Computed values

tetragonal Y₂InN₃ in I4/mmm | PBEsol | reciprocal of the direction-averaged inverse hole effective mass 0.367 m0 | G_Hill 110.4 GPa | E_Hill 271.7 GPa | single-crystal elastic constant C11 318.6 GPa | single-crystal elastic constant C12 76.05 GPa
Ga8N5P3 in P3m1, +3% biaxial strain in the (0001) plane, other dimensions held | PBE | total energy per atom referenced to zero strain 19.71 meV/atom | average in-plane stress (tensile positive) 6.713 GPa
tetragonal La₂AsO₂ in I4/mmm | WC | average DOS within approximately ±0.2 eV of the Fermi level 0.229 states/eV per atom
3C-SiC in F-43m, +3% biaxial strain in the (111) plane, other dimensions held | PBE | average nearest-neighbor distance 1.907 angstrom | minimum first-shell distance around C 1.907 angstrom | maximum distance from C to its first-shell neighbors 1.943 angstrom
tetragonal Sn₅SSeTe₃ in I4mm, under biaxial strain of +1% in the (110) plane | PBE | cell volume per atom 31.4 Å3/atom
trigonal Cu₂BiGaO₄ in P3̄m1 | PBEsol | calculated band gap Eg 0.62 eV
rhombohedral CoAgCu₂ in R3̄m | EAM (force field) | bulk modulus 124 GPa
cubic Pb₂HfRuO₆ in Fm3̄m | MACE-MPA-0 (machine-learned potential) | cell volume per atom 13.6 Å3/atom
SiO2 in P6222 | PBE+D2 | cell volume per atom 13.9 Å3/atom [expt.: volume 13.23 Å³/atom (diffraction)]
tetragonal Sr₃Hf₃Al₂C₂ in P4̄m2 | r2SCAN (remark: doubtful: it includes the strain energy of another functional's geometry) | heat of formation 0.04 eV atom⁻¹
orthorhombic SrCaNi₅Zn₅ in Cmm2, -3% axial strain in the [100] direction | TPSS | average DOS within approximately ±0.4 eV of the Fermi level 0.525 states/eV per atom | total energy per atom referenced to zero strain 7.706 meV/atom | uniaxial stress (+ tensile, − compressive) -3.501 GPa
trigonal Al₃PAs₂ in P3m1, under biaxial strain of -0.5% in the (0001) plane | GFN1-xTB (tight binding) | total energy per atom referenced to zero strain 0.479 meV/atom | average in-plane stress (tensile positive) -0.723 GPa
trigonal Zr₂Nb₄C₃ in P3̄m1 | PBE | heat of formation -0.56 eV atom⁻¹
NbMoCSi in Pmm2 | MACE-MPA-0 (machine-learned potential) | heat of formation -0.08 eV atom⁻¹
cubic KLaHfTiO₆ in F4̄3m, external pressure of 2 GPa | r2SCAN (remark: doubtful) | electron effective mass 0.66 m0
cubic calcium stannate | SCAN | heat of formation -2.36 eV atom⁻¹
HfTiZr2S8 in C222, -1.5% biaxial strain in the (100) plane | PBE | total energy per atom referenced to zero strain 2.441 meV/atom | average in-plane stress (tensile positive) -1.054 GPa
MnO2 in P42nm, +3% biaxial strain in the (001) plane | r2SCAN | cell volume per atom 9.6 Å3/atom [expt.: unstrained MnO2 (P42/mnm): volume 9.25 Å³/atom (diffraction)]
monoclinic Zr₂Ti₃N₅ in C2/m, -2.4% axial strain in the [001] direction | PBE | maximum distance from Zr to its first-shell neighbors 2.281 angstrom | mean lateral strain ε_lat 0.686 %
trigonal HfTaS₃Se in P3m1, -2.25% axial strain in the [11̄00] direction | r2SCAN+D3(BJ)-ATM | cell volume per atom 21.4 Å3/atom
TaW2 in Fmmm, +1.2% biaxial strain in the (001) plane | PBE | maximum distance from W to its first-shell neighbors 3.254 angstrom | out-of-plane strain ε⊥ for the (001) orientation -1.134 %
CdZn2SSe2 in P3m1, at 1.5 GPa | r2SCAN | mean electronic dielectric constant ε∞ 6.085
monoclinic Na₄FeO₃ in Cc, ferromagnetic order | r2SCAN | highest spin moment of any atom 3.489 μ_B
orthorhombic chromium sulfide bromide in Pmmn | PBE | highest spin moment of any atom 2.771 μ_B [expt.: ordered moment 3.09 μB (orthorhombic FeOCl-type, for Cr, 1.8 K, neutron powder diffraction)]